DFT results

Within SevenNet-l3i5 (machine-learned potential), Mn2GeTe4 in I-42m (remark: doubtful: it relaxed to a cell whose proportions differ from the given one's by over 8%) is found to have a compression modulus of 20 GPa.
Within PET-MAD-S 1.6 (machine-learned potential), Mg3Be3Se4Te2 in P3m1 is found to have a formation energy from the elements of -0.9 eV per atom.
Within r2SCAN, SrMgGa3 in I-4m2 is found to have a lowest q = 0 optical phonon frequency ν_opt (minus sign if imaginary) of 91.86 cm-1.
Ti3Mn in Immm was studied in HSE06 (remark: without LO-TO splitting), where its top zone-centre optical mode equals 299 cm-1.
AlGa4Sb2As3 in Cm was studied in r2SCAN (remark: doubtful), where its static εr equals 14.
Y2Rh in R-3m (on the lattice of La2Rh) was studied in r2SCAN (remark: doubtful: it relaxed to a cell whose proportions differ from the given one's by over 8%; without LO-TO splitting), where its top zone-centre optical mode equals 150 cm-1.
Within PBEsol, RbNaS in P4/nmm (+0.5% strain applied along the [001] axis) is found to have an energy difference ΔE with respect to the unstrained lattice of 0.026 meV/atom and an applied uniaxial stress (σ > 0 for tension) of 0.122 GPa.
Within PBEsol, Y4SbS3 in Cmmm is found to have a compression modulus of 90 GPa.
Within PET-OMat-S+D3(BJ) (machine-learned potential), 3R-WS2 in R3m (remark: without LO-TO splitting) is found to have a top zone-centre optical mode of 425 cm-1. Experiment gives WS2 (P63/mmc) a highest zone-centre phonon of 438 cm⁻¹ (at 300 K, by infrared reflectance, on a pressed pellet).
TiRu2IrAl2 in Cmmm was studied in PBEsol, where its cell volume per atom equals 14 A^3/atom.
Within MACE-MPA-0 (machine-learned potential), InGaAlAs3 in Cc is found to have a lowest q = 0 optical phonon frequency ν_opt (minus sign if imaginary) of 50.50 cm-1.
Within PBEsol, Cs6OTe2 in P-3m1 is found to have a mean high-frequency relative permittivity of 4.660, an average κL at 300 K of 0.292 W/m·K, a κph(300 K) perpendicular to the c axis of 0.316 W/m·K, a κL along the c axis at 300 K of 0.246 W/m·K, an isotopically pure lattice thermal conductivity κ_pure at 300 K, averaged over x, y and z of 0.293 W/m·K and an orientationally averaged refractive index in the long-wavelength limit of 2.159.
Within Stillinger-Weber (force field), cubic ZnSe (-0.5% strain applied along the [110] axis) is found to have an energy difference ΔE with respect to the unstrained lattice of 0.128 meV/atom and an applied uniaxial stress (σ > 0 for tension) of -0.340 GPa.
Within PET-OMat-S (machine-learned potential), TaPtCoAl in P4mm is found to have a cell volume per atom of 14 A^3/atom.
SrMgAg2Ga2 in P-3m1 was studied in PBEsol, where its D(E) averaged from about 0.2 eV below to about 0.2 eV above EF equals 0.411 states/eV per atom, its unscreened plasma energy averaged over polarisation directions equals 5.290 eV, its in-plane Drude plasma frequency equals 6.148 eV, its Drude plasma energy ħω_p along the c axis equals 2.893 eV, its directionally averaged resistivity–mean free path product equals 13.87 10⁻¹⁶ Ω m² and its in-plane ρ0 × λ (⊥ c) equals 10.77 10⁻¹⁶ Ω m².
YNbO4 in P2/c was studied in r²SCAN+D3(BJ)-ATM, where its cell volume per atom equals 12 A^3/atom. Experiment gives YNbO4 (C2/c) a volume of 12.22 Å³/atom (diffraction).